First-principles data

triclinic ordered Ga₀.₄Al₀.₆As (P1), neutral Ga vacancy (VGa) (site 1 of 2), 30-atom supercell, referenced to the pure elements; DFT-PBE (remark: doubtful: it includes the strain energy of another functional's geometry); E_f 3.15 eV
monoclinic ordered Ga₀.₈₇₅Al₀.₁₂₅N (Cm), substitutional P impurity at the N site (PN) (site 2 of 6), 1-in-24 replacement; DFT (r2SCAN); lattice parameter along the a axis 10.42 Å; cell length b 6.401 Å; cell parameter along the c axis 7.605 Å; ⟨dNN⟩ (dopant site, 4-fold coordination) 2.210 Å; ΔV_atom/V_atom 2.679 %
trigonal TiPBr (P3m1); r2SCAN+rVV10; calculated widest band gap in the vicinity of the Fermi level 1.386 eV; calculated E_LUMO − E_HOMO 1.386 eV
ordered MoSe₀.₂₅S₀.₇₅Te, substitutional W impurity at the Mo site (WMo) (next to 2 S, 1 Se and 3 Te) in a sheet, 1-in-16 replacement; DFT (LDA); calculated widest band gap in the vicinity of the Fermi level 1.188 eV; calculated E_LUMO − E_HOMO 1.188 eV
CuAl3 (C2/m), (010) surface, 8.3 Å film; DFT (r2SCAN) (remark: doubtful: it includes the strain energy of another functional's geometry); surface energy γ 1.03 J/m2
Co2Ni2SiGe (Pm), Au substituting for Ni (site 1 of 4), 12.5% Au; DFT-PBE; lattice parameter along the a axis 5.124 Å; cell length b 3.776 Å; cell parameter along the c axis 7.255 Å; ⟨dNN⟩ (dopant site, 13-fold coordination) 2.685 Å; ΔV_atom/V_atom 3.350 %
tetragonal LiAg₃ (I4/mmm), (100) face, 5.9 Å slab; DFT (LDA); mean nearest-neighbor separation 2.731 Å; separation of the film's two opposite outermost atomic planes 4.067 Å; shortest interatomic distance d_min 2.686 Å
monoclinic ordered RuGe₀.₅Si₀.₅ (P2₁); DFT-PBEsol; formation energy -0.49 eV/atom
orthorhombic KC (Immm), (100) face, 9.3 Å slab; PBE+D3; EA 0.79 eV
trigonal AuCuSnBi (P3m1), (112̄0) face, 4.4 Å slab; PET-OMat-S (machine-learned potential); surface energy γ 0.47 J/m2
ZrO2 (Ccce), neutral Zr vacancy, under +2% of biaxial strain in the (110) plane, 24-atom cell; HSE06@PBE; calculated widest band gap in the vicinity of the Fermi level 3.456 eV; calculated E_LUMO − E_HOMO 1.393 eV; total spin moment ms of the cell 4 μB; maximum local spin moment 0.372 μB [expt.: undoped ZrO2 (phase not stated): band gap 5.8 eV]
GeSSe (P3m1), sheet, 1 layer; PBE+D3(BJ) (remark: doubtful); EA 5.86 eV
K2WO4 (C2/m), neutral O vacancy (site 1 of 3), 28-atom cell, from the pure elements; DFT (r2SCAN); E_f 5.06 eV
tetragonal RuFe₂Ni (P4/mmm); DFT-PBEsol; lattice parameter along the a axis 2.981 Å; cell parameter along the c axis 5.199 Å; ρ_calc 9.756 g/cm^3; mean nearest-neighbor separation 2.445 Å; shortest interatomic distance d_min 2.411 Å
CoFe, (001) film, about 8 Å thick ({110} on the underlying cubic axes); DFT-PBE; average DOS within approximately ±0.2 eV of the Fermi level 0.809 states/eV per atom; spin polarisation in the vicinity of the Fermi level -60.48 %; maximum local spin moment 2.822 μB
trigonal ordered Ge₀.₇₅Si₀.₂₅ (P3m1), neutral Li at an interstitial site (Liᵢ), 36-atom simulation cell, Ge-rich chemical potentials; PET-MAD-S 1.6 (machine-learned potential); E_f -0.21 eV
CGeSi6 (P3m1); DFT-PBE; lattice parameter along the a axis 3.697 Å; cell parameter along the c axis 12.35 Å
cubic sodium iodide (NaI) (Fm3̄m), (110) face, 4.5 Å slab; PBE+D3(BJ); EA 2.33 eV [expt.: NaI (Fm-3m): electron affinity 1.5 eV]
monoclinic ordered Ga₁.₅Al₀.₅AsBi (Pm); PET-OMat-S (machine-learned potential); incompressibility 46 GPa
beta-gallium(II) sulfide, 2D slab, 2-layer; r2SCAN+D3(BJ); calculated bandgap 2.40 eV [expt.: GaS (hexagonal layered, P63/mmc): optical gap 3.02 eV (few layers, film, 2 layers, UV-visible absorption spectroscopy)]
monoclinic Ta₄MoS₁₀ (Cm), 2D slab, 1-layer slab; DFT (r2SCAN); calculated bandgap 0.00 eV
RhB (P63/mmc), (10-10) surface, 11.6 Å film; PBE+rVV10L (remark: doubtful: it includes the strain energy of another functional's geometry); surface energy γ 2.76 J/m2
MnZrO3 (R-3), neutral Mn interstitial, 40-atom cell; DFT-PBEsol; displacement d_max of the most displaced host atom 0.508 Å
trigonal ordered Cd₀.₅Zn₀.₅Te (P3m1), (112̄0) face, 9.0 Å slab; WC; EA 3.63 eV
hexagonal In₇Bi (P6̄m2); PBE+D3 (remark: doubtful: it includes the strain energy of another functional's geometry); formation energy 0.01 eV/atom
rhombohedral yttrium indium oxide (YInO₃) (R32), neutral O vacancy (VO) (site 2 of 2), simulation box of 30 atoms; DFT (r2SCAN); avg. 1NN radial relaxation around the defect (+ outward, − inward) -0.046 Å; displacement d_max of the most displaced host atom 0.201 Å
orthorhombic ordered Mg₀.₅Zn₀.₅F₂ (Cmmm), (100) face, 10.1 Å slab; PBE0@PBE; calculated bandgap 7.28 eV
beta-silicon nitride (P6₃/m), substitutional C impurity at the N site (CN) (site 2 of 2), 12.5% C doping; DFT-PBE; total spin moment ms of the cell 1 μB; maximum local spin moment 0.373 μB
monoclinic magnesium metaphosphate (MgP₂O₆) (C2/m); PET-MAD-S 1.6 (machine-learned potential); highest Γ-point phonon frequency of the simulation cell 1281 1/cm
rhombohedral ordered Sc₀.₅In₀.₅N (R3̄m); DFT (r2SCAN); calculated bandgap 1.43 eV
NiPt (C2/m), (100) surface, 17.4 Å film; DFT-PBEsol (remark: doubtful: it includes the strain energy of another functional's geometry); surface energy γ 2.34 J/m2
ScRh3B (Pm-3m), neutral Sc vacancy, 40-atom cell, from the pure elements; PET-OMAD-S (machine-learned potential); E_f 5.81 eV